CoNi4Si10 (No. 71), +2% (010) biaxial strain by DFT (PBEsol) (remark: doubtful: the average over energy may be far from the value at the Fermi level itself, and can even change the other way) → density of states within about 0.4 eV of the Fermi level 0.228 states/eV per atom
BaMg2P2 (No. 164), +2.25% (0001) biaxial strain by DFT (PBEsol) → mean electron mass 0.38 electron masses
Ni4SiGe3 (Pm), +2% uniaxial strain along [010] by DFT (PBEsol) → lattice constant a 5.202 Å, lattice constant b 3.502 Å, lattice constant c 5.638 Å, density 7.773 g/cm³, mean distance to the nearest neighbour 2.310 Å, shortest distance from Si to its first shell of neighbours 2.260 Å
perovskite potassium magnesium trifluoride (No. 221), [110] axis strained uniaxially by +3% by PET-OMat-S (machine-learned potential) → volume 13.5 Å³ per atom [measured: unstrained KMgF3 (Pm-3m): volume = 12.67 Å³/atom (diffraction)]
SnGeSi2S8 (No. 44) by SevenNet-l3i5 (machine-learned potential) → volume 20.6 Å³ per atom
Au2P (No. 227) by DFT (PBE) → volume 19.3 Å³ per atom
VWS2Se2, sheet by DFT (PBE) → density of states within about 0.2 eV of the Fermi level 0.575 states/eV per atom
ordered Ta0.5Nb0.5O2 (No. 65), under 3 GPa pressure by SevenNet-l3i5 (machine-learned potential) → volume 12.0 Å³ per atom
PtPd4CoSi3 (No. 6) by DFT (PBEsol) → computed band gap 0.00 eV
SnGe2SiO8 (No. 35), -1% (001) biaxial strain by rigid-ion Morse (force field) → energy relative to the unstrained cell 3.094 meV/atom, mean in-plane stress, positive in tension -5.191 GPa
Au3Pd (No. 59), lattice parameters set to Au3In values by DFT (r2SCAN) → mean distance to the nearest neighbour 2.921 Å, mean distance from the Pd site to its 12 nearest neighbours 2.962 Å
Ti4Cr2CN (No. 164) by PET-OMat-S (machine-learned potential) → lowest optical phonon at the zone centre (negative if imaginary) 45.02 cm⁻¹